Computed values

With PBEsol+D3(BJ), we obtain for H3SBr (space group R3m, rhombohedral) (remark: doubtful: it relaxed to a cell whose proportions differ from the given one's by over 8%) a volume per atom of 13.8 Å³/atom.
Calculations on yttrium aluminum oxide (Y6Al2O) (space group Fm-3m, cubic) with LAK yield a volume per atom of 25.1 Å³/atom.
Calculations on bismuth tungsten oxide (Bi2WO6) (space group Aea2, orthorhombic) with r2SCAN yield a volume per atom of 14.0 Å³/atom. Experiment gives Bi2WO6 (Pca21) a volume of 13.55 Å³/atom (diffraction).
With r2SCAN, we obtain for barium lanthanum niobium oxide (Ba2LaNbO6) (space group C2/m, monoclinic) (-1% uniaxial strain along [010]) a volume per atom of 16.1 Å³/atom. Experiment gives unstrained Ba2LaNbO6 (C2/m) a volume of 15.61 Å³/atom (300 K, diffraction).